DFT results

[HSEsol] CoCuAl2 (space group Imm2): calculated VBM–CBM gap = 0.0 eV
[r2SCAN] Ce1 Fe1 Ge3 (space group I4mm, #107), +2% uniaxial strain along [001]: calculated VBM–CBM gap = 0.0 eV; vs measured: unstrained Ce1 Fe1 Ge3 (I4mm): band gap 0 eV (a metal, no gap)
[LDA] Ni1 Sb1 Y1 (space group F-43m, #216): calculated VBM–CBM gap = 0.3 eV
[revPBE0] Al1 N1 O1 Zn1 (space group Pmc21, #26): calculated VBM–CBM gap = 4.2 eV